Calculated properties

Compound & Space group & System & Theory & Remark & Result & lab value \\
\hline
orthorhombic Ce$_4$Pt$_3$AuIn$_2$ & Amm2, orthorhombic & - & DFT-HSE06 & - & density of states N(E) averaged over approximately E$_F$ ± 0.2 eV 0.803 states/eV per atom & - \\
rhombohedral RuMoN$_2$ & R$\bar{3}$m, rhombohedral & cell parameters taken from TiMoN$_2$ & DFT (LDA) & - & density of states N(E) averaged over approximately E$_F$ ± 0.2 eV 0.961 states/eV per atom; Fermi velocity averaged over the Fermi surface 3.201 10⁵ m/s & - \\
orthorhombic In$_2$TeS & Ima2, orthorhombic & - & PET-OMat-S (machine-learned potential) & - & volume per atom 30.7 Å3/atom & - \\
GaSb3S2Se2Te2 & Cm & - & B3LYP & - & computed direct band gap 1.230 eV & - \\
orthorhombic La$_2$Al & Pnma, orthorhombic & cell parameters taken from La$_2$Pt & DFT-r2SCAN & - & ⟨d$_{NN}$⟩ 3.123 angstrom; mean Al-site bond distance (CN = 7) 3.219 angstrom & - \\
monoclinic TaWGe$_2$Si$_2$ & C2/m, monoclinic & pressure: 2.5 GPa & WC & - & density of states N(E) averaged over approximately E$_F$ ± 0.2 eV 0.235 states/eV per atom & - \\
cubic PtSbSe & P2$_1$3, cubic & - & DFT-r2SCAN & - & polycrystalline Poisson's ratio ν (Hill average) 0.331; longitudinal acoustic velocity (polycrystalline average) 4.022 km/s; transverse sound velocity v$_t$ of the polycrystalline aggregate 2.021 km/s; Debye temperature from elastic constants 241.8 K & - \\
cubic Sc$_2$Sn$_2$O$_7$ & Fd$\bar{3}$m, cubic & - & DFT-r2SCAN & - & formation energy from the elements -2.69 eV atom⁻¹ & - \\
TaPt6Sb & P4/mmm & - & DFT-HSE06 & without LO-TO splitting & highest Γ-point phonon frequency 178 1/cm & - \\
trigonal Ir$_7$Ni$_2$ & P$\bar{3}$1m, trigonal & cell parameters taken from Co$_7$Ni$_2$ & DFT-PBEsol & - & computed energy band gap 0.00 eV & - \\
CuNiPt2 & P-1 & - & DFT-PBEsol & - & ρ 16.30 g cm⁻³; ⟨d$_{NN}$⟩ 2.573 angstrom; unit-cell parameter a 4.626 angstrom; unit-cell parameter b 5.222 angstrom; c-axis lattice parameter 5.234 angstrom; mean Cu-site bond distance (CN = 12) 2.638 angstrom & - \\
TiSiC2 & Pmc21 & - & r²SCAN50 & - & computed energy band gap 3.91 eV & - \\
orthorhombic WCrOs & Imma, orthorhombic & - & PET-OMat-S (machine-learned potential) & - & volume per atom 14.3 Å3/atom & - \\
C20H10N2 & P-1 & at 4.5 GPa & r²SCAN+D3(BJ) & - & unit-cell parameter a 3.479 angstrom; unit-cell parameter b 11.90 angstrom; c-axis lattice parameter 12.93 angstrom; ρ 1.736 g cm⁻³; ⟨d$_{NN}$⟩ 1.168 angstrom; smallest first-neighbour distance of hydrogen 1.075 angstrom & C20H10N2 (P-1): a = 3.79, b = 12.861, c = 13.503 Å (100 K, X-ray diffraction, on the paper's own axes) \\
LaZnHfAs3 & P21/m & -1.2% uniaxial strain along [001] & DFT-PBEsol & - & density of states N(E) averaged over approximately E$_F$ ± 0.4 eV 0.155 states/eV per atom; energy difference ΔE with respect to the unstrained lattice 1.070 meV/atom; longitudinal stress in uniaxial tension (+) or compression (−) -1.267 GPa & - \\
tetragonal Cd$_5$SeTe$_4$ & I$\bar{4}$, tetragonal & - & PET-MAD-S 1.6 (machine-learned potential) & - & formation energy from the elements -0.61 eV atom⁻¹ & - \\